{"formula": "Pt-Au-Bi compound PtAuBi3", "sg": "P21/m, No. 11", "xc": "optB86b-vdW", "volume [Å³ per atom]": 25.9}
{"formula": "CsKLiSb (cesium potassium lithium antimonide)", "sg": "R3m, No. 160", "xc": "HSE06", "remark": "doubtful: two programs disagree under PBEsol", "volume [Å³ per atom]": 42.8}
{"formula": "Mg-Cu-Ni-Al compound MgCuNiAl", "sg": "F-43m, No. 216", "xc": "r2SCAN", "volume [Å³ per atom]": 13.1}
{"formula": "InAu2Sb (indium gold antimonide)", "sg": "Pmmm, No. 47", "xc": "PBEsol", "volume [Å³ per atom]": 22.4}
{"formula": "AgSb2Sn", "sg": "P4mm, No. 99", "xc": "PBEsol", "volume [Å³ per atom]": 23.7}
{"formula": "InAlO3 (indium aluminum oxide)", "sg": "R-3, No. 148", "xc": "PBEsol", "volume [Å³ per atom]": 10.5}
{"formula": "Pd-Au-Cu compound Pd4AuCu", "sg": "P4/mmm, No. 123", "xc": "EAM (force field)", "volume [Å³ per atom]": 14.7}
{"formula": "BaBi2S4", "sg": "Cmcm", "xc": "HSE06", "volume [Å³ per atom]": 27.4}
{"formula": "hexagonal perovskite NiBaO3", "case": "(10-10) plane strained biaxially by -1.5%", "observed": "unstrained NiBaO3 (P63/mmc): volume 13.20 Å³/atom (diffraction)", "xc": "vdW-DF-C09", "volume [Å³ per atom]": 12.6}
{"formula": "W-Ru compound WRu2", "sg": "P63/mmc, No. 194", "xc": "PET-OMat-S (machine-learned potential)", "volume [Å³ per atom]": 14.6}
{"formula": "Cs2RbZn3H9 (cesium rubidium zinc hydride)", "sg": "R-3m, No. 166", "xc": "HSEsol", "volume [Å³ per atom]": 13.9}
{"formula": "Mg-Sc-Au compound Mg2ScAu", "sg": "P4mm, No. 99", "xc": "LDA", "volume [Å³ per atom]": 19.3}
{"formula": "TlZnAs3O6", "sg": "R3, No. 146", "xc": "LDA", "volume [Å³ per atom]": 16.4}
{"formula": "GaSc2Al2N5", "sg": "C2", "xc": "HISS", "volume [Å³ per atom]": 12.0}
{"formula": "Nb-Rh compound Nb4Rh", "sg": "I4/m, No. 87", "xc": "r2SCAN+SOC", "volume [Å³ per atom]": 17.1}
{"formula": "LiHg2TlTe2Se2", "sg": "C2", "xc": "GAM", "volume [Å³ per atom]": 34.8}